Calculated properties

Calculations on a substitutional As impurity at the S site in Zr$_3$SSe$_4$Te [P3m1] (1 in 4) with r2SCAN+D3(BJ) (remark: doubtful: the average over energy may be far from the value at the Fermi level itself, and can even change the other way) yield a density of states N(E) averaged over approximately E$_F$ ± 0.4 eV of 0.124 states/eV per atom.
Calculations on a (11$\bar{2}$0) slab of BaSrPtSi (barium strontium platinum silicide) [R3m] (4.3 Å film) with r2SCAN+SOC yield a density of states N(E) averaged over approximately E$_F$ ± 0.2 eV of 0.838 states/eV per atom.
With PET-OMAD-S (machine-learned potential), we obtain for Ti$_4$Rh$_5$Al intermetallic [P4/mmm] (remark: without LO-TO splitting) a highest Γ-point phonon frequency of 348 cm⁻¹.
With SevenNet-l3i5 (machine-learned potential), we obtain for BaLaAu$_4$ intermetallic [I$\bar{4}$m2] an average volume per atom of 27.8 Å^3/atom.
Calculations on Th$_2$NSbO [I$\bar{4}$m2] with SCAN+rVV10 yield a reciprocal of the direction-averaged inverse hole effective mass of 0.291 mₑ.
Calculations on a neutral missing Ag atom (site 2 of 2) in TiAg$_3$Zn$_{12}$ intermetallic [P4/mmm] (32-atom cell) with r²SCAN yield an average outward relaxation of the first-neighbor shell around the defect of -0.089 Å and a largest atomic shift in the host crystal of 0.139 Å.
Calculations on neutral antisite Zn on the Te sublattice (site 1 of 2) in BeZnTe$_2$ (beryllium zinc telluride) [Pmc2$_1$] (32-atom cell) with HSE yield an average outward relaxation of the first-neighbor shell around the defect of 0.088 Å and a largest atomic shift in the host crystal of 0.377 Å.
With HISS, we obtain for the (100) surface of ZrPd6Au2 [C2/m] (12.6 Å film) a vacuum work function of 4.81 eV.
Calculations on a (11$\bar{2}$0) slab of ordered Mg$_{0.5}$Cd$_{0.5}$Te [R3m] (9.2 Å film) with mBEEF yield a computed band gap E$_g$ of 2.36 eV.
With SevenNet-0 (machine-learned potential), we obtain for a substitutional Na impurity at the Hg site in beta-mercury sulfide (1 in 16) a ΔE$_{sub}$ of -1.05 eV.
With PET-OMAD-S (machine-learned potential), we obtain for CdCuSi2P4 [I-4] an E$_{form}$ of -0.15 eV/atom.
With v2-sregTM, we obtain for a (10$\bar{1}$0) slab of Mg$_3$Y$_3$Ir$_2$Au intermetallic [P$\bar{6}$2m] (12.7 Å film) a vacuum work function of 3.03 eV.
With HSE, we obtain for La2Pd4Ga3Si [C222] a density of states N(E) averaged over approximately E$_F$ ± 0.4 eV of 0.452 states/eV per atom.
With PBEsol+U, we obtain for a (110) slab of CuAsO$_4$ [I4$_1$md] (6.7 Å film) a VBM depth below vacuum of 8.01 eV.
With LDA, we obtain for IrRh$_2$CoAl$_4$ intermetallic [R$\bar{3}$m] a density of states N(E) averaged over approximately E$_F$ ± 0.2 eV of 0.398 states/eV per atom.
With GGA-PBEsol, we obtain for a substitutional Bi impurity at the Si site in β-cristobalite silica [I$\bar{4}$2d] (12.5% Bi) a computed maximum gap around the Fermi energy of 3.947 eV and a computed E$_{LUMO}$ − E$_{HOMO}$ of 0.360 eV. Experimentally, undoped SiO2 (quartz, P3121) has a band gap of 9.0 eV (approximate).
Calculations on a (100)-oriented film of Zr$_2$PdH$_2$ (zirconium palladium hydride) (about 8 Å thick) with SOGGA yield a density of states N(E) averaged over approximately E$_F$ ± 0.2 eV of 0.829 states/eV per atom.
Calculations on the (100) surface of Au2Cu2Sn [P4/mbm] (13.8 Å film) with r²SCAN yield a vacuum work function of 4.40 eV.
With HSE, we obtain for a substitutional Cd impurity at the Bi site in eulytite (bismuth orthosilicate) (1 in 8) a computed maximum gap around the Fermi energy of 4.765 eV, a computed E$_{LUMO}$ − E$_{HOMO}$ of 0.000 eV, a total magnetization of the cell of 1 μ_B and a largest single-site spin moment (m$_{max}$) of 0.079 μ_B. When undoped Bi4Si3O12 (I-43d) is measured, the optical gap is 4.35 eV (single crystal, transmission cut-off wavelength).
Calculations on SnMgSi$_2$O$_6$ [C2/c] with LDA yield a computed band gap E$_g$ of 3.21 eV.
With LDA, we obtain for the (100) surface of CaMgGa2Al [I-4m2] (10.6 Å film) a vacuum work function of 4.07 eV.
Calculations on a neutral Ge vacancy (site 7 of 9) in Sn5Ge9Si2 [Cm] (48-atom cell) with r²SCAN yield a density of states N(E) averaged over approximately E$_F$ ± 0.4 eV of 0.154 states/eV per atom.
With r2SCAN+D3(BJ), we obtain for an atomically thin sheet of GaIn$_3$Se$_3$S [Pmc2$_1$] (2 layers) (remark: doubtful) an electron affinity of 4.44 eV.
Calculations on Ir$_8$Co intermetallic [I4/mmm] with r²SCAN yield a frequency of the lowest Γ-point optical mode (negative values denote imaginary frequencies) of 115.3 cm⁻¹.
With HSE, we obtain for a substitutional Er impurity at the Y site in hexagonal delafossite CuYO$_2$ (1 in 8) (remark: doubtful) a computed maximum gap around the Fermi energy of 4.074 eV. In experiments on undoped CuYO2 (phase not stated), the optical gap is 3.5 eV.
With r2SCAN+D3(BJ), we obtain for a (010) slab of TaV$_5$C$_6$ (tantalum vanadium carbide) [C2/m] (4.4 Å film) a density of states N(E) averaged over approximately E$_F$ ± 0.2 eV of 0.637 states/eV per atom.
Calculations on HfTiAu$_8$Zn$_6$ intermetallic [Cmmm] with GGA-PBEsol yield an average volume per atom of 15.9 Å^3/atom.
With r²SCAN, we obtain for a substitutional Se impurity at the N site (site 1 of 2) in Ti$_8$N$_3$O [C2/m] (1 in 9) a ΔE$_{sub}$ of 4.02 eV.
With r²SCAN, we obtain for a (001) slab of MgZn$_2$ intermetallic [C2/c] (4.8 Å film) a computed band gap E$_g$ of 0.00 eV. Experimentally, bulk MgZn2 (P63/mmc) has a band gap of 0 eV (metallic, no gap).
With HSE, we obtain for the (110) surface of CdZnS2 [Pmc21] (6.8 Å film) a nearest-neighbor distance averaged over all atoms of 2.324 Å, a distance between the top and bottom atomic planes of the slab of 4.965 Å and a minimum interatomic distance of 2.227 Å.
With r2SCAN+SOC, we obtain for the (101) surface of Ti3Sb [I4/mcm] (9.3 Å film) a vacuum work function of 3.65 eV.
With SevenNet-l3i5 (machine-learned potential), we obtain for a (100) slab of SrAu$_2$Ag$_2$ intermetallic [I4/mmm] (6.2 Å film) a surface energy of 0.66 J/m².